DFT results

SrN3F (P21/m) by r²SCAN+D3(BJ) => lowest zone-center optical phonon frequency (negative if imaginary) 89.33 cm^-1, one-third of the trace of the high-frequency dielectric tensor 2.773, n_avg (long-wavelength limit, mean over directions) 1.665
zinc aluminate spinel, [110] axis strained uniaxially by -2.25% by rigid-ion Morse (force field) (remark: without LO-TO splitting) => ω_max(Γ) 970 cm^-1 [measured: unstrained ZnAl2O4 (Fd-3m): highest zone-centre phonon 758 cm⁻¹ (single crystal, Raman)]
FeCuN (P4/nmm) by GGA-PBEsol => E_f 0.1 eV atom⁻¹
gold(III) phosphate (AuPO4) (C2/c) by r²SCAN => atomic volume 14 A^3/atom
InGa2N3 (I-4m2), uniaxial strain ∥ [001]: +3%, transverse dimensions constant by HSE => calculated lowest direct bandgap 1.595 eV
Ta2GaC (R-3m) by HSE => N(E) within ~0.2 eV of EF 0.381 states/eV per atom, average Fermi velocity 6.007 10⁵ m/s
In2GaP2As (Cm) by PET-OMat-S (machine-learned potential) => K0 58 GPa
CsAg2Br3 (Immm), in the CsAg2Cl3 lattice by r²SCAN => lowest zone-center optical phonon frequency (negative if imaginary) 17.70 cm^-1
LaPtNiGa (R3m) by r²SCAN => N(E) within ~0.2 eV of EF 0.599 states/eV per atom, average Fermi velocity 4.771 10⁵ m/s, isotropically averaged Drude plasma energy 5.080 eV, Drude ħω_p (ab-plane component) 5.579 eV, c-axis unscreened plasma energy 3.894 eV, orientation-averaged ρλ product 11.35 10⁻¹⁶ Ω m²
MgTiNi2 (Fm-3m) by LDA (VWN) => calculated band gap 0.0 eV
RuNiCu2Al4 (Pmmm) by r²SCAN => N(E) within ~0.2 eV of EF 0.318 states/eV per atom
RbNaLiAs (R3m) by HSE12s => calculated lowest direct bandgap 0.479 eV
Ba2SrTeO6 (R-3) by GGA-PBEsol => atomic volume 16 A^3/atom
RbCuC2 (P42/mmc) by PET-OMat-S (machine-learned potential) => E_f 0.2 eV atom⁻¹
CuGaSeTe (I212121) by GGA-PBEsol (remark: doubtful: the gap is so narrow that the bands may be crossed or inverted) => calculated band gap 0.1 eV [measured: CuGaSeTe (I-42d): band gap 1.5 eV (film, optical transmittance and reflectance)]
Ra3Sr3S2O4 (P-1) by r²SCAN => atomic volume 24 A^3/atom
BaSrAg2S2Se (Cm) by r²SCAN => highest zone-center phonon frequency of the computed cell 250.4 cm^-1, E_mix (ref. Ba2Ag2S2Se and Sr2Ag2S2Se, both C2/m) 5.257 meV per atom
AlBAs2 (P-4m2), under biaxial strain of -3% in the (100) plane, other dimensions fixed by WC => calculated band gap 0.0 eV
K2AuBr2Cl2 (Cmmm), under biaxial strain of -1.5% in the (001) plane, other dimensions fixed by HSE (remark: without LO-TO splitting) => ω_max(Γ) 269 cm^-1
Ag2HgGeS2Te2 (C2) by r²SCANh => calculated lowest direct bandgap 0.748 eV
Au3AsS4 (Pmn21) by r²SCAN => atomic volume 26 A^3/atom
Nb4S5Se3 (P3m1) by r²SCAN+D3(BJ) => lowest zone-center optical phonon frequency (negative if imaginary) 13.16 cm^-1
TiIrGeSi (P4mm) by r²SCAN => N(E) within ~0.2 eV of EF 0.528 states/eV per atom, average Fermi velocity 3.936 10⁵ m/s, isotropically averaged Drude plasma energy 4.665 eV, Drude ħω_p (ab-plane component) 4.847 eV, c-axis unscreened plasma energy 4.278 eV, orientation-averaged ρλ product 12.27 10⁻¹⁶ Ω m²
silver phosphide (Ag3P) (Pmmn) by r²SCAN => lowest zone-center optical phonon frequency (negative if imaginary) -67.15 cm^-1
Ag2CuPS4 (I-4) by PET-OMAD-S (machine-learned potential) => K0 73 GPa
Sr4H5F3 (P-43m) by PET-OMAD-S (machine-learned potential) => transverse acoustic velocity vT in polycrystalline form 2.659 km s⁻¹, Debye temperature from elastic wave velocities 349.7 K
Hf2CuGe (P4/mmm) by MACE-MPA-0 (machine-learned potential) => atomic volume 17 A^3/atom
Ti3Ir2NiZn3 (P-62m), on the lattice of Ti3Ir2NiAl3 by r²SCAN => ⟨dNN⟩ 2.549 Å, mean distance between the zinc site and the 2 closest atoms 2.419 Å
KTlH2F4 (I422) by vdW-DF2 => atomic volume 15 A^3/atom
AsTeF (P63mc) by SOGGA => effective mass of electrons 0.24 mₑ
Rb2K2SeS (Pmn21) by MACE-MPA-0 (machine-learned potential) => transverse acoustic velocity vT in polycrystalline form 1.790 km s⁻¹, Debye temperature from elastic wave velocities 181.6 K
BaSr2CaSe4 (Cmmm), biaxial ε∥ = -0.75%, (010) plane by r²SCAN => lowest zone-center optical phonon frequency (negative if imaginary) 65.00 cm^-1, one-third of the trace of the high-frequency dielectric tensor 4.873, n_avg (long-wavelength limit, mean over directions) 2.208